Computed values

1. rhombohedral SrCaAu4In2 (R-3m): DFT-r2SCAN average volume per atom 23.8 Å3/atom
2. tetragonal YMg2Zn2 (I4/mmm): DFT-r2SCAN average volume per atom 20.9 Å3/atom
3. orthorhombic La4PtCu3 (Pmm2): DFT-r2SCAN average volume per atom 25.2 Å3/atom
4. tetragonal Pd9PtCu2 (P4/mmm): DFT-r2SCAN average volume per atom 14.4 Å3/atom
5. Mg3AgZn (Pmmn): DFT-r2SCAN average volume per atom 19.6 Å3/atom
6. monoclinic PdAu4In (C2/m): DFT-r2SCAN average volume per atom 17.6 Å3/atom
7. monoclinic Sc6SnSb5 (C2/m): r2SCAN+rVV10 average volume per atom 25.2 Å3/atom
8. cubic VFe4Rh (F-43m): DFT-r2SCAN average volume per atom 12.7 Å3/atom
9. Li4Dy3ScSe8 (R-3m): DFT-r2SCAN average volume per atom 22.5 Å3/atom
10. Sc3Ag2Sn (Cmmm): DFT-r2SCAN average volume per atom 20.9 Å3/atom
11. monoclinic Na3YbTa4O12 (Pm): DFT-r2SCAN average volume per atom 11.8 Å3/atom
12. orthorhombic Sr3Au6Sn5 (Pmmn): DFT-r2SCAN average volume per atom 24.3 Å3/atom
13. tetragonal Rb3Cr(O2)4 (I-42m): DFT-r2SCAN average volume per atom 15.8 Å3/atom
14. triclinic Rb5Co2O4 (P-1): DFT-r2SCAN average volume per atom 22.9 Å3/atom
15. tetragonal MgHfZn2 (P4/mmm): DFT-r2SCAN average volume per atom 17.4 Å3/atom
16. hexagonal ErCd2 (P6/mmm): DFT-r2SCAN average volume per atom 23.6 Å3/atom
17. tetragonal dysprosium vanadate (I41/a): DFT-r2SCAN average volume per atom 11.7 Å3/atom [expt.: DyVO4 (I41/amd): volume = 13.34 Å³/atom (diffraction)]
18. HfTiAs2 (P-3m1): DFT-r2SCAN average volume per atom 19.0 Å3/atom
19. orthorhombic Ba6Ag2In (Immm): DFT-r2SCAN average volume per atom 44.5 Å3/atom
20. monoclinic Ag2PO4 (P21/m): DFT-r2SCAN average volume per atom 15.1 Å3/atom
21. tetragonal EuGd(PO4)2 (I-4m2): DFT-r2SCAN average volume per atom 12.5 Å3/atom
22. triclinic KAg2NpBr8 (P-1): r2SCAN+rVV10 average volume per atom 31.9 Å3/atom
23. monoclinic NiSc2NpO8 (C2/m): r2SCAN+U average volume per atom 12.0 Å3/atom
24. monoclinic SrCuTaS4 (P21/m): r2SCAN+rVV10 average volume per atom 24.4 Å3/atom